DFT results

Compound & Space group & System & experiment & Functional & Volume per atom [A^3/atom] \\
\hline
Sb2TeSe2 & R-3m, no. 166 & - & Sb2TeSe2 (R3m): volume 28.79 Å³/atom (diffraction) & vdW-DF-cx & 28.2 \\
Ca5CAs2 & P21/c, no. 14 & - & - & r2SCAN & 25.4 \\
AuGaSiO5 & P1, no. 1 & - & - & r2SCAN & 13.5 \\
GeIrO3 & P-1, no. 2 & - & - & r2SCAN & 10.3 \\
Mo9Ge & C2/m, no. 12 & - & - & r2SCAN & 15.5 \\
PrZn3MnN4 & C2/m & - & - & r2SCAN & 12.4 \\
Sn4C & P-3m1, no. 164 & - & - & r2SCAN & 31.5 \\
SrTaCu2As3 & P-4m2, no. 115 & - & - & r2SCAN & 20.4 \\
LiFe2AlSi2 & P4mm, no. 99 & - & - & r2SCAN & 13.6 \\
CaMoO3 & Pnma, no. 62 & - & volume 11.84 Å³/atom (diffraction) & HSE06 & 11.8 \\
Ca2PdZrO6 & C2/m, no. 12 & - & - & r2SCAN & 11.9 \\
Ti6Ge & R-3m, no. 166 & - & - & r2SCAN & 17.1 \\
Ni2SnO5 & P2/m, no. 10 & - & - & r2SCAN+U+rVV10 & 11.2 \\
BaMn4N3 & P4/mmm & - & - & r2SCAN & 13.3 \\
CuMgMo2N3 & P-6m2 & - & - & r2SCAN & 10.8 \\
Cu3VO5 & P-1, no. 2 & - & - & r2SCAN+U & 12.0 \\
BiSnCl5 & P-1, no. 2 & - & - & r2SCAN+rVV10 & 26.0 \\
Ni2Se3 & P63/mmc & - & - & r2SCAN+rVV10 & 16.9 \\
Sr3Co2O6 & C2/m & - & - & r2SCAN+U & 13.6 \\
FeReF7 & P-1, no. 2 & - & - & r2SCAN+U+rVV10 & 13.4 \\
MgW2MoN6 & P1, no. 1 & - & - & r2SCAN & 11.2 \\
CaOs2O6 & Pmc21, no. 26 & - & - & r2SCAN & 12.0 \\
Al2Mo4O9 & C2/m, no. 12 & - & - & r2SCAN+U & 11.8 \\
CaLa2IrO6 & P21/m, no. 11 & - & - & r2SCAN+rVV10 & 14.5 \\
Cs2TlFeF6 & Fm-3m, no. 225 & - & - & r2SCAN+U & 19.6 \\
CuNi2CrO6 & P-1, no. 2 & - & - & r2SCAN+U & 10.6 \\
BiMnO4 & I41/amd, no. 141 & - & - & r2SCAN & 14.0 \\
Zn2In2NbN5 & P1, no. 1 & - & - & r2SCAN & 13.7 \\
NiSc2Se5 & P21/m & - & - & r2SCAN+rVV10 & 22.5 \\
Mn(BF4)2 & Pnma, no. 62 & - & volume 11.58 Å³/atom (diffraction) & r2SCAN+U & 11.5 \\
CuAl & C2/m, no. 12 & - & - & r2SCAN & 13.2 \\
HfWO4 & P21/c, no. 14 & non-spin-polarized & - & r2SCAN & 11.7 \\